First-principles data

formula & space group & case & method & remark & result & observed \\
\hline
RuGa2 & Fddd, #70 & - & Boltzmann equation in r²SCAN & - & share of the lattice thermal conductivity that is tunnelling between modes at 300 K by the Boltzmann equation in r2SCAN 3.44 %; ratio of the best direction's lattice thermal conductivity to the worst's at 300 K by the Boltzmann equation in r2SCAN 1.74; lattice thermal conductivity in its worst direction at 300 K by the Boltzmann equation in r2SCAN 5.96 W/(m K); mean width of the phonons, as a share of their frequency, at 300 K by the Boltzmann equation in r2SCAN 1.14 %; mean lattice thermal conductivity in r2SCAN at 300 K 7.54 W/(m K) & thermal conductivity = 7 W/(m K) (polycrystal, 95% dense, 295 K, laser flash) \\
Bi2ScS4Br & C2/m, #12 & - & r²SCAN+rVV10 & - & lattice thermal conductivity in its best direction at 300 K by the Boltzmann equation in r2SCAN 3.22 W/(m K) & - \\
Zr4Ni3Rh & Pmm2, #25 & - & r2SCAN & - & energy of formation -0.5 eV per atom & - \\
Y3AlO6 & Cmc21 & - & r2SCAN & without LO-TO splitting & top optical phonon 757 cm⁻¹ & - \\
Sr7In3N2 (021) surface & Cmmm, #65 & - & PBEsol & - & surface energy 0.6 J/m² & - \\
Sc2SnTe4 & C2/m, #12 & temperature: 300, grain: 50 & Boltzmann equation in r²SCAN & - & mean lattice thermal conductivity at 300 K by the Boltzmann equation in r2SCAN 1.55 W/(m K); lattice thermal conductivity in its worst direction at 300 K by the Boltzmann equation in r2SCAN 1.07 W/(m K); ratio of the best direction's lattice thermal conductivity to the worst's at 300 K by the Boltzmann equation in r2SCAN 1.93; mean width of the phonons, as a share of their frequency, at 300 K by the Boltzmann equation in r2SCAN 3.18 %; share of the lattice thermal conductivity that is tunnelling between modes at 300 K by the Boltzmann equation in r2SCAN 8.02 %; mean lattice thermal conductivity in r2SCAN at 300 K in grains of 50 nm 1 W/(m K) & - \\
BaInAlTe4 & P4/nbm & - & Boltzmann equation in r²SCAN & - & share of the lattice thermal conductivity that is tunnelling between modes at 300 K by the Boltzmann equation in r2SCAN 4.92 %; ratio of the best direction's lattice thermal conductivity to the worst's at 300 K by the Boltzmann equation in r2SCAN 1.69; lattice thermal conductivity in its worst direction at 300 K by the Boltzmann equation in r2SCAN 1.28 W/(m K); mean width of the phonons, as a share of their frequency, at 300 K by the Boltzmann equation in r2SCAN 1.50 %; mean lattice thermal conductivity in r2SCAN at 300 K 1.6 W/(m K) & - \\
β′-AgZn & Pm-3m & (221) surface & r2SCAN & - & surface energy 1.1 J/m² & - \\